{"compound": "Cu2PtTe6", "space_group": "#162", "method": "r2SCAN-L", "electronic density of states near the Fermi level (within about 0.2 eV) [states/eV per atom]": 0.486}
{"compound": "Pt3V", "space_group": "#194", "system": "AFM, alternating (0001) planes", "method": "r2SCAN+rVV10", "electronic density of states near the Fermi level (within about 0.2 eV) [states/eV per atom]": 1.024, "maximum local spin moment [Bohr magnetons]": 1.309, "energy relative to the solution obtained from ferromagnetic initial spins [meV per V atom]": -5.96, "lab value": "Pt3V (phase not stated): ordered moment 1 μB (for V, 1.7 K, atomically ordered)"}
{"compound": "Hf4InC2Bi", "space_group": "P-6m2", "system": "on the lattice of Hf4InC2Sb", "method": "r²SCAN", "electronic density of states near the Fermi level (within about 0.2 eV) [states/eV per atom]": 0.280}
{"compound": "AlIn2PdRh2Zr3", "space_group": "#38", "system": "-1% biaxial strain parallel to (001)", "method": "rev-vdW-DF2", "electronic density of states near the Fermi level (within about 0.2 eV) [states/eV per atom]": 0.518}
{"compound": "Pb2FeTaO6", "space_group": "P4/mmm", "system": "-3.6% biaxial strain in the (110) plane, other dimensions held", "method": "OFR2", "remark": "not the ground state", "electronic density of states near the Fermi level (within about 0.2 eV) [states/eV per atom]": 0.235, "spin polarisation of the electronic states near the Fermi level [%]": -40.42, "maximum local spin moment [Bohr magnetons]": 2.479, "lab value": "unstrained Pb2FeTaO6 (alloy, R3m): ordered moment 3.08 μB (for Fe, 10 K, neutron powder diffraction)"}
{"compound": "AgIr8", "space_group": "#139", "method": "r²SCAN", "electronic density of states near the Fermi level (within about 0.2 eV) [states/eV per atom]": 1.063}
{"compound": "Ge3SSe2", "space_group": "#38", "system": "-0.8% biaxial strain parallel to (001)", "method": "r2SCAN+rVV10", "electronic density of states near the Fermi level (within about 0.2 eV) [states/eV per atom]": 0.071, "energy relative to the unstrained structure [meV/atom]": 0.914, "mean in-plane normal stress in the tension-positive convention [GPa]": -0.694}
{"compound": "Ag5Al4", "space_group": "#139", "method": "SCAN+rVV10", "electronic density of states near the Fermi level (within about 0.2 eV) [states/eV per atom]": 0.341}
{"compound": "AsSeTa", "space_group": "#71", "method": "HSE06", "electronic density of states near the Fermi level (within about 0.2 eV) [states/eV per atom]": 0.264}
{"compound": "gamma-AlTi", "space_group": "#123", "system": "uniaxial strain ε = -1% along [001]", "method": "PBEsol", "electronic density of states near the Fermi level (within about 0.2 eV) [states/eV per atom]": 0.910, "avg. Fermi velocity vF [10⁵ m/s]": 3.662, "energy relative to the unstrained structure [meV/atom]": 0.562, "applied uniaxial stress (σ > 0 for tension) [GPa]": -1.193}
{"compound": "Mn6CN2", "space_group": "P-31m", "system": "at 10 GPa", "method": "r²SCAN", "electronic density of states near the Fermi level (within about 0.2 eV) [states/eV per atom]": 0.488, "spin polarisation of the electronic states near the Fermi level [%]": 4.37, "maximum local spin moment [Bohr magnetons]": 2.377}
{"compound": "AuNi4Ti", "space_group": "#216", "method": "WC", "electronic density of states near the Fermi level (within about 0.2 eV) [states/eV per atom]": 0.661}